{"formula": "tetragonal HgCl4", "sg": "I4/m, tetragonal", "xc": "r²SCAN+rVV10", "average volume per atom [Å³/atom]": 25.7}
{"formula": "orthorhombic Si2H2Te", "sg": "Cmcm, orthorhombic", "xc": "r²SCAN+rVV10", "average volume per atom [Å³/atom]": 20.8}
{"formula": "tetragonal BaSrHfZrO6", "sg": "P4mm, tetragonal", "xc": "r²SCAN+rVV10", "average volume per atom [Å³/atom]": 14.3}
{"formula": "rhombohedral Ca3O2(OH)2", "sg": "R-3m, rhombohedral", "xc": "r²SCAN+rVV10", "average volume per atom [Å³/atom]": 11.8}
{"formula": "triclinic BGGS", "sg": "P1, triclinic", "xc": "r²SCAN+rVV10", "average volume per atom [Å³/atom]": 23.1}
{"formula": "rhombohedral Na2PbSnF6", "sg": "R3, rhombohedral", "xc": "DFT-r2SCAN", "average volume per atom [Å³/atom]": 15.9}
{"formula": "monoclinic Tc2Ga3Ge3", "sg": "P2_1/c, monoclinic", "xc": "DFT-PBEsol", "average volume per atom [Å³/atom]": 17.8}
{"formula": "hexagonal BaAgSb", "sg": "P6_3/mmc, hexagonal", "xc": "r²SCAN+rVV10", "average volume per atom [Å³/atom]": 31.2, "experiment": "volume = 30.99 Å³/atom (diffraction)"}
{"formula": "rhombohedral Sc2SnB2", "sg": "R-3m, rhombohedral", "xc": "DFT-r2SCAN", "average volume per atom [Å³/atom]": 15.1}
{"formula": "cubic iridium diarsenide", "sg": "Pa-3, cubic", "xc": "DFT-r2SCAN", "average volume per atom [Å³/atom]": 17.7, "experiment": "IrAs2 (P21/c): volume = 17.34 Å³/atom (diffraction)"}
{"formula": "Ti3H7", "sg": "P-3m1", "xc": "DFT-r2SCAN", "average volume per atom [Å³/atom]": 6.5}
{"formula": "Hf2MoB2", "sg": "P4/mbm", "xc": "DFT-r2SCAN", "average volume per atom [Å³/atom]": 13.3}